First-principles data

* monoclinic CdCsInS3 in C2/c: r²SCAN+rVV10 G-modulus 13 GPa, tensile modulus 34 GPa
* monoclinic CsHf4Sc10Te24 in C2/m: DFT (PBEsol) G-modulus 12 GPa, tensile modulus 30 GPa
* rhombohedral Al3CoRu3V in R-3m: r2SCAN meta-GGA G-modulus 125 GPa, tensile modulus 318 GPa
* monoclinic FePd in C2/m: r2SCAN meta-GGA G-modulus 52 GPa, tensile modulus 141 GPa
* PdSiSe3 in Pnnm: r²SCAN+rVV10 G-modulus 17 GPa, tensile modulus 45 GPa
* cubic Tc4Zr5 in I-43m: r2SCAN meta-GGA G-modulus 65 GPa, tensile modulus 172 GPa
* orthorhombic ClF35HP7 in Amm2: r²SCAN+rVV10 G-modulus 4 GPa, tensile modulus 11 GPa
* orthorhombic N3UY2 in Immm: r2SCAN meta-GGA G-modulus 117 GPa, tensile modulus 285 GPa
* hexagonal AgPd3Sn4 in P6_3/mmc: r2SCAN meta-GGA G-modulus 26 GPa, tensile modulus 73 GPa
* cubic C7Hf2Ta6 in P4_332: r2SCAN meta-GGA G-modulus 185 GPa, tensile modulus 448 GPa
* monoclinic Be4Hf12PbSi8Te4 in C2/m: r²SCAN+rVV10 G-modulus 43 GPa, tensile modulus 111 GPa
* tetragonal ClNbO9TiV2 in P4/n: r²SCAN+U+rVV10 G-modulus 34 GPa, tensile modulus 81 GPa
* Ta48ReSi15 in P1: r2SCAN meta-GGA G-modulus 91 GPa, tensile modulus 241 GPa
* orthorhombic Al2Ba6O18Te3 in Immm: r2SCAN meta-GGA G-modulus 70 GPa, tensile modulus 177 GPa
* C7N2S2F5 in C2/c: r²SCAN+rVV10 G-modulus 7 GPa, tensile modulus 18 GPa
* Pt2Be in P-3m1: r²SCAN+rVV10 G-modulus 81 GPa, tensile modulus 218 GPa
* trigonal Ir2Os in P-3m1: r²SCAN+rVV10 G-modulus 262 GPa, tensile modulus 646 GPa
* orthorhombic CuIrNi6 in Cmmm: r2SCAN meta-GGA G-modulus 100 GPa, tensile modulus 261 GPa
* tetragonal Be2IP in I-42d: r2SCAN meta-GGA G-modulus 38 GPa, tensile modulus 92 GPa
* Ba2RuN4 in Pnma: r²SCAN+rVV10 G-modulus 36 GPa, tensile modulus 93 GPa
* Ag5Sb4O12 in R3m: r2SCAN meta-GGA G-modulus 65 GPa, tensile modulus 168 GPa
* CsBa2Ta3O10 in P4/mmm: r2SCAN meta-GGA G-modulus 53 GPa, tensile modulus 135 GPa
* tetragonal BiPr2Pt2Y3 in I-42m: DFT (PBEsol) G-modulus 21 GPa, tensile modulus 55 GPa
* monoclinic NSb3Th in P2_1/m: r²SCAN+rVV10 G-modulus 31 GPa, tensile modulus 81 GPa
* orthorhombic B3Nb2 in Cmcm: r2SCAN meta-GGA G-modulus 222 GPa, tensile modulus 529 GPa
* monoclinic Rb12S24SnZn17 in C2: r2SCAN meta-GGA G-modulus 15 GPa, tensile modulus 39 GPa
* triclinic Ag24AlF48GdRh6 in P1: r2SCAN meta-GGA G-modulus 9 GPa, tensile modulus 24 GPa
* monoclinic AgAlHg2O4 in P2/c: DFT (PBEsol) G-modulus 10 GPa, tensile modulus 29 GPa
* orthorhombic BaLu2O4 in Pnma: r2SCAN meta-GGA G-modulus 71 GPa, tensile modulus 181 GPa
* CuHgBeGaTe4 in I-4: r²SCAN+rVV10 G-modulus 25 GPa, tensile modulus 65 GPa
* B6Sb in R-3m: r2SCAN meta-GGA G-modulus 146 GPa, tensile modulus 340 GPa
* orthorhombic O2Sn in Pbcn: r²SCAN+rVV10 G-modulus 96 GPa, tensile modulus 247 GPa [measured: O2Sn (P42/mnm): shear modulus 98 GPa (polycrystal, ultrasonic), Young's modulus 262 GPa (single crystal, Voigt-Reuss-Hill average of ultrasonic elastic constants)]